With PET-OMAD-S (machine-learned potential), we obtain for HfZr2Ti2N5 (R-3m) a mean atomic volume of 11 Å3/atom.
Measurements on unstrained KI (rocksalt, Fm-3m) find a band gap of 6.2 eV. Calculations on KI (Pm-3m) (+2.4% biaxial strain in the (110) plane) with GW (G₀W₀@LDA) yield a calculated minimum direct band gap of 5.468 eV.
With HSE06@PBE, we obtain for Pb2SnO4 (lead orthostannate) (#135) (under 6 GPa) a calculated minimum direct band gap of 2.985 eV.
In experiments on LiRuIn2 (Fm-3m), a = 6.439 Å (diffraction). Calculations on LiRuIn2 (#225) with DFT-PBEsol yield a lattice parameter a of 6.426 Å, a crystallographic density Dx of 8.450 g/cc, an average distance from each atom to its closest neighbor of 2.783 Å, a minimum first-shell coordination distance d_min of Li of 2.783 Å and a longest Li bond length in the first coordination shell of 2.783 Å.
With DFT-PBEsol, we obtain for Ti2Fe4SnC (#123) an electronic density of states at the Fermi level N(EF) of 0.197 states/eV per atom.
With DFT (LDA), we obtain for Zr3O (#155) (-2% [11-20] uniaxial strain) an average DOS within approximately ±0.4 eV of the Fermi level of 0.640 states/eV per atom, a total energy per atom referenced to zero strain of 3.220 meV atom⁻¹ and a longitudinal stress in uniaxial tension (+) or compression (−) of -2.879 GPa.
Calculations on PbMgSeTe (#160) with DFT-PBE yield an effective mass of electrons of 0.23 m0.
Calculations on WHf4C5 (R-3m) with SevenNet-0 (machine-learned potential) yield a second-order elastic constant C44 of 159.3 GPa, a VRH Poisson's ratio of 0.303, a longitudinal acoustic velocity (polycrystalline average) of 5.731 km/s, a polycrystalline shear wave velocity of 3.049 km/s and a Debye temperature from elastic wave velocities of 442.2 K.